First-principles data

crystal; space group; system; functional; remark; V/N [Å3/atom]; lab value
LiCuAl2S4; I-4, No. 82; -; DFT (r2SCAN); -; 18.9; -
PdAuSn4; P4/mmm; -; HISS; -; 23.7; -
alpha-Sn; Fd-3m; -2% uniaxial strain along [110]; PET-MAD-S 1.6 (machine-learned potential); -; 35.3; unstrained Sn (Fd-3m): volume 34.19 Å³/atom (diffraction)
potassium chlorostannate; P-3m1, No. 164; -; DFT (r2SCAN); -; 28.3; K2SnCl6 (P4/mnc): volume 27.61 Å³/atom (diffraction)
Hf2Ta2C3N; Pmmm, No. 47; -; PET-OMAD-S (machine-learned potential); -; 11.4; -
Nb2Pd3; Immm, No. 71; -; MACE-MPA-0 (machine-learned potential); -; 16.1; -
rhombohedral BiFeO3; R3c; -; MACE-MPA-0 (machine-learned potential); -; 13.1; volume 12.46 Å³/atom (298 K, diffraction)
Cs2ThBr2I4; C2/m; -; DFT-PBEsol; -; 43.6; -
Li3LuBr6; R3, No. 146; -; PBEsol+D3; -; 24.0; -
In2GaAsSb2; I-4m2, No. 119; -; DFT-PBEsol; -; 30.4; -
Li2InGaSe4; I-4; at 1.5 GPa; SevenNet-0+D3(BJ) (machine-learned potential); -; 23.3; -
open-framework elemental silicon (Si24); Cmcm, No. 63; under biaxial strain of -1% in the (010) plane; GFN1-xTB (tight binding); -; 23.4; unstrained Si (Fd-3m): volume 20.02 Å³/atom (300 K, diffraction)
Mg3Cd3Se2Te4; P3m1; -; AM05+U; -; 31.7; -
Cd2MnS3; P63mc, No. 186; under biaxial strain of +3% in the (11-20) plane; hybrid DFT (HSE06); not the ground state; 25.3; -
Ba3Mg2Cu2As4; P-3m1, No. 164; -; DFT-PBEsol; -; 25.1; -
CuSnSb; F-43m, No. 216; -; hybrid DFT (HSE06); -; 23.3; -